Calculated properties

Task: estimate the HSE result for a 2D sheet of hexagonal WS$_{2}$ (tungsten disulfide) [P6$_{3}$/mmc, hexagonal] (1 layer).
Answer: IP 6.06 eV
As measured, WS2 (R3m) has an ionisation energy of 5.74 eV (film, 1 layer).

Task: estimate the PBE+rVV10L result for ST12 germanium(001) surface (8.9 Å film, hydrogen-capped).
Answer: IP 5.14 eV

Q: What does GGA-PBE give for monoclinic TaVO$_{5}$(010) surface [P2$_{1}$/m, monoclinic] (5.6 Å film)?
A: The IP is 6.90 eV.

Task: estimate the GGA-PBEsol result for beta-yttrium disilicate(110) surface [C2/m, monoclinic] (5.4 Å film).
Answer: IP 6.20 eV

Q: What does r²SCAN+D3(BJ) give for a sheet of Bi2Te3 [R-3m] (2 layers)?
A: The IP is 5.11 eV.
When Bi2Te3 (R-3m) is measured, the ionisation energy is 5.3 eV (photoemission threshold).

Task: estimate the HSE06@PBE result for a 2D sheet of Mo$_{3}$Te$_{5}$Se (remark: doubtful).
Answer: IP 5.09 eV

Task: estimate the GGA-PBEsol result for rhombohedral PbSnS$_{2}$(10$\bar{1}$0) surface [R$\bar{3}$m, rhombohedral] (7.3 Å film).
Answer: IP 5.06 eV

Task: estimate the HSE06@PBE result for trigonal In$_{2}$GaP$_{3}$(11$\bar{2}$0) surface [P3m1, trigonal] (8.1 Å film).
Answer: IP 5.70 eV